DFT results

MnCuCoAl (F-43m) was studied in SevenNet-0 (machine-learned potential) (remark: without LO-TO splitting), where its top zone-centre optical mode equals 257 cm-1. In experiments on C8H5ClN4 (P-1), the volume is 11.48 Å³/atom (187 K, diffraction). C₈H₅ClN₄ (P1̄) was studied in r²SCAN+D3(BJ), where its average volume per atom equals 11.0 Å3/atom. LaRhTl₄Si₂ (P4/mmm) was studied in PBEsol (remark: without LO-TO splitting), where its top zone-centre optical mode equals 472 cm-1. Within r2SCAN, Fe₄Co₂PdNi (P4mm) (2 GPa) is found to have a magnetic moment of 2.06 Bohr magnetons per atom. Within GFN1-xTB (tight binding), Ga₂Al₂NP₃ (P3m1) is found to have a lowest optical phonon frequency at Γ (imaginary shown as negative) of 61.44 cm-1. In experiments on YbPo (Fm-3m), the volume is 35.00 Å³/atom (diffraction). Within optB88-vdW, YbPo (Fm-3m) is found to have an average volume per atom of 33.3 Å3/atom. Ru₁₁Si₅ (Pm3̄m) (in the Fe₁₁Si₅ lattice) was studied in r²SCAN+rVV10, where its electronic DOS in a window of about ±0.4 eV centered on the Fermi energy equals 0.672 states/eV per atom. ordered CdPbSe₁.₅Te₀.₅ (P3m1) (in the Cd₂Hg₂Se₃Te lattice) was studied in PBE0, where its calculated E_g^dir equals 2.698 eV and its median optical transition energy E_med equals 5.775 eV. Within MACE-MPA-0 (machine-learned potential), Sc₂SbSe (R3̄m) (in the Sc₂SbTe lattice) is found to have a compression modulus of 39 GPa. Within optPBE-vdW, La₃YSc₂O₆ (C2/m) (uniaxial strain ∥ [001]: -0.5%) is found to have an electronic DOS in a window of about ±0.4 eV centered on the Fermi energy of 0.355 states/eV per atom. Within r2SCAN, YNiSb (F-43m) (-0.8% biaxial strain in the (001) plane) is found to have a calculated bandgap energy of 0.36 eV. Within MACE-MPA-0 (machine-learned potential), KFeAlH6 (P312) is found to have a shear modulus (VRH average) of 27.08 GPa, a Young's modulus E in the Hill approximation of 69.61 GPa, an elastic stiffness constant C11 of 138.4 GPa, an elastic stiffness constant C12 of 47.29 GPa, an elastic stiffness constant C13 of 26.12 GPa and an elastic stiffness constant C33 of 60.00 GPa. Within vdW-DF3-opt1, ZrTe₂ (Pa3̄) (remark: doubtful: it includes the strain energy of another functional's geometry) is found to have a ΔE (vs. R3̄m phase) of 260.1 meV atom⁻¹. Within PBEsol, CuGeSe₂ (R3̄m) is found to have an electronic DOS in a window of about ±0.2 eV centered on the Fermi energy of 0.543 states/eV per atom. Within r2SCAN, Mn₃VRh₄ (Im3̄m) is found to have an electronic DOS in a window of about ±0.2 eV centered on the Fermi energy of 0.507 states/eV per atom, a spin polarization near E_F of 66.23 %, a shear modulus (VRH average) of 89.23 GPa, a Young's modulus E in the Hill approximation of 226.2 GPa, a maximum local spin moment of 3.946 Bohr magnetons and a Hill-averaged Poisson ratio of 0.268. Experiment gives GdBi2O4Cl (P4/mmm) a band gap of 2.34 eV (powder, diffuse reflectance). GdBi₂O₄Cl (P4/mmm) was studied in PBEsol+SOC, where its calculated bandgap energy equals 0.73 eV. Within PET-OMat-S (machine-learned potential), ordered SrNi₂Mg₁.₅Zn₁.₅ (P2/m) is found to have a Θ_D (elastic) of 307.2 K. ReF₆ (R3̄) was studied in vdW-DF2, where its calculated bandgap energy equals 0.00 eV. NaBaTiBiO₆ (F4̄3m) (-1% equibiaxial strain in (001)) was studied in HSE06 (remark: doubtful: two programs disagree under PBEsol), where its calculated E_g^dir equals 2.497 eV. Measurements on Al2SiO5 (Pnnm) find a refractive index of 1.638 (andalusite, at 589 nm, mean over optical directions). Within GW (G0W0 from HSE06), Al₂SiO₅ (Pnnm) is found to have a threshold energy for strong absorption (10 per micrometer) of 9.893 eV, an optical reflectance for 589 nm light of 4.521 %, a n at 589 nm of 1.540, an imaginary part of the refractive index at 589 nm of 0.000, a n at 193 nm of 1.621 and an imaginary part of the refractive index at 193 nm of 0.000. Within PBEsol, In5P4As (R-3m) is found to have an average volume per atom of 20.8 Å3/atom. Within r2SCAN, beta-HgS (uniaxial strain ∥ [110]: +3.6%) is found to have a strain energy per atom of 4.260 meV atom⁻¹ and a uniaxial normal stress (compression negative) of 1.514 GPa. C6H5FN2 (P-1) (at 6 GPa) was studied in rVV10 (remark: doubtful: this method may have relaxed the cell to another structure than the given one), where its m_h* (harmonic average over directions) equals 3.284 mₑ. Within r2SCAN, Sc₆Ru₄CuAu (I4/mmm) (under +1.5% shear between [100] and [001]) is found to have a mean nearest-neighbour (NN) spacing of 2.744 angstrom, a minimum first-shell coordination distance d_min of Cu of 2.864 angstrom and a d_max from Cu to its first coordination shell of 3.253 angstrom. Al4NSb3 (Cm) was studied in PBEsol, where its ΔH_f equals -0.06 eV per atom. RhTi4Al5 (P4/mmm) was studied in HISS, where its compression modulus equals 137 GPa. Within MS-B86bl, CdTi₂Mo (P4/mmm) is found to have a ΔH_f of -0.14 eV per atom. Within PET-OMat-S (machine-learned potential), Ru9Al (P-6m2) (-1.5% biaxial strain in the (11-20) plane, other dimensions held) is found to have a strain energy per atom of 13.58 meV atom⁻¹ and a ⟨σ_∥⟩ (tension positive) of -10.92 GPa. Within GW (G0W0 from HSE06), Bi₆O₈Se (R3̄) (in the Bi₆O₈S lattice) is found to have a calculated bandgap energy of 2.99 eV. C₂₈H₂₆Ge₂ (P1̄) was studied in r²SCAN+D3(BJ) (remark: doubtful: two programs disagree under rVV10), where its electron effective mass equals 2.45 mₑ. Within GAM, Lu₄NO₃ (Pm3̄m) is found to have a compression modulus of 124 GPa. Experiment gives TaS2 (P63/mmc) a formation enthalpy of -354 kJ/mol (powder, Kubaschewski's thermochemical tables). 2H-TaS₂ was studied in LDA, where its ΔH_f equals -1.40 eV per atom.